Ge₂H₁₂Al₂N₂ (P2₁/c); rVV10; atomic volume: 12.3 Å3/atom
PdMnN₂ (I-42d), -3.6% axial strain in the [100] direction; GGA-PBEsol; atomic volume: 10.8 Å3/atom
AgNi2SbTe4 (I-42m); MGGAC; density of states N(E) averaged over approximately E_F ± 0.2 eV: 0.719 states/eV per atom
ZrLiNaF₆ (P312); r²SCAN; calculated direct band gap: 7.596 eV
CdPb₃Se₄ (Amm2); GW (G0W0@HSE06) (remark: doubtful); extinction coefficient at 589 nm: 0.736
L12 PtNi3 (Pm-3m), +2.4% shear strain between [110] and [001]; GGA-PBEsol; magnetic moment per atom: 0.59 μB per atom; vs lab value: unstrained PtNi3 (Cu3Au type (L1_2), ordered, Pm-3m): saturation moment per atom 0.38 μB (annealed, ordered; extrapolated to 0 K)
RuCrMo₂N₄ (P-3m1), 9% unlike-species pairs, P-3m1 ordering; GGA-PBEsol; E_f: -0.27 eV/atom
Ga2PAs (R-3m); optB88-vdW; calculated electronic band gap: 0.48 eV; vs lab value: Ga2PAs (alloy, F-43m): band gap 2.0 eV (300 K)
Ga₂NiFe₄ (R-3m), biaxial ε_∥ = +0.75%, (0001) plane; GGA-PBEsol; (0001) out-of-plane strain: -0.410 %
wurtzite CdS (P63mc), +2% biaxial strain in the (10-10) plane; rSCAN; calculated electronic band gap: 1.34 eV; vs lab value: unstrained CdS (P63mc): band gap 2.42 eV (bulk)
Ni₂NbTaTi₂Si₁₀ (I4/mmm); HSE (remark: doubtful: it includes the strain energy of another functional's geometry); E_f: -0.25 eV/atom
Nb₁₀W (C2/m); HSE; density of states N(E) averaged over approximately E_F ± 0.4 eV: 1.069 states/eV per atom
V₃N (P6₃22); PBEsol+DMFT; maximum long-time d-shell magnetic moment in the paramagnetic phase: 0.258 μB; highest instantaneous on-site magnetic moment of the d electrons: 1.867 μB; quasi-particle mass in units of the bare band mass: 1.352
AgCuHgGeSe4 (Ama2), +1.2% uniaxial strain along [100]; WC; density of states N(E) averaged over approximately E_F ± 0.4 eV: 0.417 states/eV per atom
HfSeI2 (R3m); GGA-PBEsol (remark: doubtful: it relaxed to a cell whose proportions differ from the given one's by over 8%); atomic volume: 32.5 Å3/atom
FePt₂Si (Fmmm); PET-OMat-S (machine-learned potential); atomic volume: 14.0 Å3/atom
Pd8Ag (I4/mmm), +2.4% biaxial strain in the (001) plane; GGA-PBEsol; density of states N(E) averaged over approximately E_F ± 0.2 eV: 1.829 states/eV per atom; E_strained − E_unstrained: 6.741 meV atom⁻¹; mean in-plane normal stress in the tension-positive convention: 2.643 GPa
HfFeMnGe₂ (I-4m2); GGA-PBEsol; density of states N(E) averaged over approximately E_F ± 0.2 eV: 0.620 states/eV per atom; spin polarization near the Fermi level: -32.29 %; largest local magnetic moment (spin contribution): 2.275 μB; μ_orb of the most magnetic element: 0.027 μB; Hill shear modulus: 64.12 GPa; isotropic Young's modulus in the Voigt–Reuss–Hill (VRH) scheme: 170.7 GPa
SnNi₅ (Cmmm); GGA-PBEsol; atomic volume: 11.7 Å3/atom
Ga₃ScC₃ (P6₃/mmc); GGA-PBEsol (remark: without LO-TO splitting); highest optical phonon frequency at Γ: 694 cm^-1
Ni₆PdFe (P4/mmm); GGA-PBEsol (remark: without LO-TO splitting); highest optical phonon frequency at Γ: 285 cm^-1
normal spinel Al₂MgO₄, +1.5% axial strain in the [111] direction; r2SCAN+D3(BJ); reflectivity at 589 nm: 6.537 %; 589 nm refractive index: 1.687; extinction coefficient at 589 nm: 0.000; 193 nm refractive index: 1.977; extinction coefficient at 193 nm: 0.127; vs lab value: unstrained Al2MgO4 (cubic spinel, Fd-3m): refractive index 1.72 (ceramic)
HgS (P4₂/mnm); HSE; calculated direct band gap: 0.531 eV; vs lab value: HgS (hexagonal, P3121): band gap 2.0 eV (300 K)
Al₃Ga₅Te₃Se₅ (P3m1), shear strain of +2.4% between the [11-20] and [1-100] directions; MS2; calculated direct band gap: 0.769 eV